Computed values

RuMgF6 [R-3]
functional: r2SCAN meta-GGA
theoretical density: 3.97 g/cm³
energy relative to competing phases: -39 meV atom⁻¹
cohesive energy E_c: 4.34 eV atom⁻¹

Sn3Ca2O8 [C2/m]
functional: HSE06 hybrid DFT
volume per atom: 13.8 A^3/atom

Li2ThN2 [P-3m1]
functional: r2SCAN meta-GGA
theoretical density: 7.00 g/cm³
energy relative to competing phases: -114 meV atom⁻¹
cohesive energy E_c: 4.95 eV atom⁻¹
expt.: Li2ThN2 (P-3): density = 6.95 g/cm³ (X-ray density)

Be2MgTe3 [Cc], temperature: 300, mass of: Mg, mass: 200.6
functional: Boltzmann equation in r2SCAN, with Mg's mass set to 200.6
wave-like tunneling fraction of the lattice thermal conductivity at 300 K from the Boltzmann transport equation in r2SCAN with the mass of one element altered: 1.36 %
Γ_4ph/Γ_total of heat-carrying phonons at 300 K (r2SCAN, BTE, mass of one element changed): 6.2 %
phonon mean free path at 50% cumulative lattice thermal conductivity at 300 K (BTE, r2SCAN, one element's mass changed): 248.9 nm
lattice thermal conductivity along the a axis at 300 K from the Boltzmann transport equation in r2SCAN with the atomic mass of one element changed: 6.29 W/(m·K)
b-axis lattice thermal conductivity at 300 K (BTE, r2SCAN) with the atomic mass of one element changed: 5.97 W/(m·K)
c-axis lattice thermal conductivity at 300 K from the Boltzmann transport equation in r2SCAN with the atomic mass of one element altered: 6.47 W/(m·K)

SnZnMg30O32 [P4/mmm], temperature: 300, mass of: Zn, mass: 24.3
functional: Boltzmann equation in r2SCAN+U, with Zn's mass set to 24.3
orientation-averaged phonon thermal conductivity at 300 K from the Boltzmann transport equation using r²SCAN+U and a modified mass for one element: 10.34 W/(m·K)
largest principal value of the r2SCAN+U BTE lattice thermal conductivity tensor at 300 K after mass substitution on one element: 10.88 W/(m·K)
lattice thermal conductivity along the least conductive direction at 300 K (BTE, r2SCAN+U, atomic mass of one element modified): 10.07 W/(m·K)
κ_L,max/κ_L,min at 300 K with the mass of one element modified (r²SCAN+U, BTE): 1.08
average κ_L without isotope scattering at 300 K (r2SCAN+U BTE, one element's mass changed): 10.59 W/(m·K)
mean phonon Γ/ω at 300 K (r2SCAN+U BTE, atomic mass of one species altered): 1.38 %

ScGdS3 [Pnma]
functional: HSE06 hybrid DFT
calculated smallest direct gap: 2.90 eV
calculated E_g^SOC: 2.77 eV
expt.: band gap = 2.1 eV (optical band gap)

Rh7Sr2P6 [P-421m]
functional: Meep, on r2SCAN+rVV10
wire-grid polarizer extinction ratio at 365 nm: 24.2 dB
wire grid polarizer transmission (365 nm): 65 %

Ga2Sc7Te2 [Imm2], wavelength: 633, thickness: 10
functional: PBEsol, from the optical spectrum
free-carrier plasma frequency ω_p: 1.70 eV

ordered Ba0.75Ca0.25O [R-3c]
functional: r2SCAN meta-GGA
volume per atom: 20.0 A^3/atom

MnSe2O6 [P21/c]
functional: r2SCAN meta-GGA
net spin moment: 0.00 μB per atom

VAlO4 [P3121]
functional: HSE06 hybrid DFT
calculated smallest direct gap: 5.25 eV

Pd6HfLa (110) [P4/mmm]
functional: r2SCAN meta-GGA
surface energy σ: 1.64 J/m2